Simulation summary

Al2GaPAs2 (space group Immm), at 2 GPa by PET-OMAD-S (machine-learned potential) => atomic volume 17.2 Å^3/atom
rutile ZnF₂ (space group #136) by GGA-PBE => calculated minimum direct energy gap 3.440 eV; vs measured: band gap = 7.0 eV
Au2Cu2In3Sn (space group Pmm2), +2% biaxial strain in the (010) plane, other dimensions held by GGA-PBE (remark: doubtful) => electronic density of states near the Fermi level (within about 0.2 eV) 0.326 states/eV per atom, energy relative to the unstrained structure 6.298 meV per atom
YZr₂Ni₃Al₃ (space group #44), biaxially strained by +2.4% in the (001) plane by GGA-PBE => electronic density of states near the Fermi level (within about 0.4 eV) 0.639 states/eV per atom, mean biaxial stress (tension positive) 4.264 GPa
Au₅Sn (space group #155), +1% strain applied along the [112̄0] axis by GGA-PBE => unit cell dimension a 5.180 Å, c lattice constant 14.54 Å, density 16.14 g/cm3, mean nearest-neighbour distance 2.939 Å, shortest Sn–X distance (X in the first shell) 2.978 Å, maximum first-shell Sn–neighbour separation r_max 3.025 Å; vs measured: unstrained Au5Sn (ζ', hcp, R32): density = 17.08 g/cm³; unstrained Au5Sn (R32): a = 5.092, c = 14.333 Å (diffraction)
FeTe (space group #63) by GGA-PBEsol => unit cell dimension a 3.824 Å, unit-cell parameter b 6.651 Å, c lattice constant 5.258 Å, density 9.111 g/cm3, mean nearest-neighbour distance 2.573 Å; vs measured: FeTe (tetragonal, P4/nmm): density = 6.8 g/cm³ (298 K)
rock-salt GeS (space group Fm-3m) by rev-vdW-DF2 => density 4.395 g/cm3, mean nearest-neighbour distance 2.704 Å, unit cell dimension a 5.409 Å, minimum nearest-neighbour distance for Ge 2.704 Å; vs measured: GeS (amorphous): density = 3.31 g/cm³ (red-brown form, specific gravity)
Cs2KInI6 (space group Fm-3m) by HSE06@PBE => calculated minimum direct energy gap 2.142 eV
ceria (CeO2) (space group Fm-3m), +1% biaxial strain in the (111) plane by PBE+D3 => atomic volume 13.6 Å^3/atom; vs measured: unstrained CeO2 (Fm-3m): volume = 13.19 Å³/atom (295 K, diffraction)
Pb₃S₂Se (space group #164), -0.75% strain applied along the [112̄0] axis by GGA-PBEsol => atomic volume 26.5 Å^3/atom
Fe2CuAl (space group Pmmm) by RPBE (remark: doubtful: it includes the strain energy of another functional's geometry) => ΔE_f -0.05 eV/atom
Ga₃AsSb₂ (space group #156) by GGA-PBEsol => ΔE_f -0.16 eV/atom
ZrNbTi₂Ge₂Si₆ (space group #5) by GGA-PBEsol => atomic volume 14.9 Å^3/atom
RhCoAl₂ (space group #123), -1.5% strain applied along the [100] axis by GGA-PBEsol => electronic density of states near the Fermi level (within about 0.2 eV) 0.377 states/eV per atom, mean Fermi speed 3.689 10⁵ m/s
spinel Ni₂GeO₄, biaxially strained by +1.5% in the (001) plane by r²SCAN => magnetic moment 0.57 Bohr magnetons per atom
FePd (space group #194), biaxially strained by +1% in the (0001) plane by GGA-PBEsol => electronic density of states near the Fermi level (within about 0.2 eV) 0.798 states/eV per atom, mean Fermi speed 3.618 10⁵ m/s, spin polarisation near the Fermi level -63.80 %, largest local spin magnetic moment μ_spin 2.872 μB, mean biaxial stress (tension positive) 3.501 GPa; vs measured: unstrained FePd (CuAu (L1_0) type, ordered, P4/mmm): ordered moment = 2.9 μB (for Fe, extrapolated to 0 K, neutron diffraction and magnetization)
Y₂Sc₃InN₆ (space group #8) by GGA-PBE => calculated electronic band gap 0.50 eV
B2 CoAl (space group Pm-3m), +2% uniaxial strain along [111] by GGA-PBE => wavenumber of the lowest-lying optical phonon at the Brillouin zone centre (negative if imaginary) 298.6 1/cm
SnHfS₂Se₂ (space group #10) by LDA (remark: doubtful: it includes the strain energy of another functional's geometry) => ΔE_f -0.88 eV/atom
clinopyroxene MgGeO₃ by MACE-MPA-0 (machine-learned potential) => atomic volume 11.3 Å^3/atom; vs measured: volume = 10.88 Å³/atom (293 K, diffraction)
ordered Na₀.₆Li₀.₄F (space group #139) by GGA-PBEsol => atomic volume 10.9 Å^3/atom
MnFePtNi (space group #47), (001)-plane biaxial strain: +1.5%, cell clamped out of plane by GGA-PBE => electronic density of states near the Fermi level (within about 0.2 eV) 1.052 states/eV per atom, mean Fermi speed 2.952 10⁵ m/s, spin polarisation near the Fermi level -52.00 %, largest local spin magnetic moment μ_spin 3.421 μB, energy relative to the unstrained structure 6.332 meV per atom, mean biaxial stress (tension positive) 5.092 GPa
ordered Ba₀.₅Ca₀.₅Sb₂ (space group #6), (001)-plane biaxial strain: +1.6%, cell clamped out of plane by GGA-PBEsol (remark: doubtful) => electronic density of states near the Fermi level (within about 0.2 eV) 0.252 states/eV per atom
ordered Sc₀.₅Ga₀.₅N (space group #166) by LDA => calculated minimum direct energy gap 1.165 eV